Q: What does DFT (r2SCAN) give for the (110) surface of Mn2Ga5 (space group P4/mbm)?
A: The surface energy per unit area is 1.1 J/m^2.

Task: estimate the DFT (r2SCAN) result for the (105) surface of FeCo3Ni3 (space group I4mm).
Answer: surface energy per unit area 2.5 J/m^2

Q: What does DFT (r2SCAN) give for calcite-type BaCO3?
A: The computed lowest direct bandgap is 4.84 eV.

Q: What does DFT (r2SCAN) give for MoO6Y2 (space group P42/mnm)?
A: The average voltage vs. Li down to 0.05 V is 1.40 V, the Li storage capacity down to 0.05 V is 435 mAh/g and the volume change on Li uptake down to 0.05 V is 34 %.

In experiments on Co2SnTi (Fm-3m), the volume is 14.02 Å³/atom (diffraction).
Q: What does DFT (r2SCAN) give for L21 Co2SnTi?
A: The V/N is 14 Å³ per atom.

Q: What does DFT (r2SCAN) give for B33 HfNi (space group Cmcm) (no spin)?
A: The V/N is 16 Å³ per atom.

Q: What does DFT (r2SCAN) give for As2Ce3N2 (space group C2/m)?
A: The shear elastic modulus is 43 GPa and the Young's modulus is 111 GPa.

Task: estimate the DFT (r2SCAN) result for CaLa3Pt2(010) surface (space group Pmc21).
Answer: electron work function 2.4 eV

In the lab, AlN (P63mc) shows a formation enthalpy of -318 kJ/mol (298.15 K).
Q: What does DFT (r2SCAN) give for wurtzite AlN (space group P63mc)?
A: The formation enthalpy is -1.6 eV atom⁻¹.

Experimentally, Co2Te3O8 (C2/c) has a formation enthalpy of -1514 kJ/mol (powder, 298.15 K, acid-solution calorimetry in 5 N HCl).
Q: What does r2SCAN+U give for Co2Te3O8 (space group C2/c)?
A: The formation enthalpy is -1.3 eV atom⁻¹.

Q: What does DFT (r2SCAN) give for Zr2N2Se (space group P63/mmc)?
A: The mass density is 6.27 g/cm³, the E_hull (compound itself excluded from the hull) is -155 meV atom⁻¹ and the cohesive energy is 6.59 eV atom⁻¹.

Task: estimate the DFT (r2SCAN) result for B10IrLa2 (space group Pbam).
Answer: formation enthalpy -0.7 eV atom⁻¹

Task: estimate the r2SCAN+DMFT at 600 K with a fixed double counting result for InPtTi6 (space group Pm-3).
Answer: minimum of the magnetic-ion character at the VBM and at the CBM (DMFT, 0 if gapless or if the gap is set by a wide band) 0.00 %

Task: estimate the DFT (r2SCAN) result for AcPd2B (space group P6222).
Answer: formation enthalpy -0.6 eV atom⁻¹

Task: estimate the r2SCAN+rVV10 result for ordered CdTe0.2Se0.8 (space group I-4).
Answer: mass density 5.65 g/cm³, E_hull (compound itself excluded from the hull) 5 meV atom⁻¹ and cohesive energy 2.68 eV atom⁻¹

Q: What does DFT (r2SCAN) give for In4RuTm5 (space group P4/mmm)?
A: The formation enthalpy is -0.6 eV atom⁻¹.

Q: What does DFT (r2SCAN) give for Ti3V (space group Fm-3m)?
A: The formation enthalpy is 0.0 eV atom⁻¹.

Task: estimate the PBEsol+DMFT at 600 K with U = 4.5 eV and a fixed double counting result for H6Ni2TiZr (space group Amm2) (u: 4.5, double counting: fixed, kelvin: 600).
Answer: minimum of the magnetic-ion character at the VBM and at the CBM (DMFT, 0 if gapless or if the gap is set by a wide band) 0.00 %

Task: estimate the DFT (r2SCAN) result for tetragonal N3Nb4.
Answer: bulk modulus B0 301 GPa

Task: estimate the G₀W₀@r2SCAN, before the exciton result for Mg4ZnO5 (space group C2/m).
Answer: computed G₀W₀ quasiparticle gap (excitonic effects neglected) 6.48 eV

Q: What does DFT (r2SCAN) give for CuGaMn (space group P63/mmc)?
A: The largest local moment is 3.85 μ_B, the magnetisation μ0M is 0.00 T, the unsigned degree of spin polarisation at EF is 0.00 % and the energy gain of the FM state over the most stable alternative spin configuration is -34 meV per magnetic atom.

Q: What does DFT (r2SCAN) give for Li2Ni2Si (space group R-3m)?
A: The shear elastic modulus is 63 GPa and the Young's modulus is 147 GPa.

Q: What does DFT (r2SCAN) give for Ni7Pd(111) surface (space group Fm-3m)?
A: The surface energy per unit area is 1.9 J/m^2.

Q: What does rev-vdW-DF2 give for Sn2Te5 (space group R3m)?
A: The formation enthalpy is -0.1 eV atom⁻¹.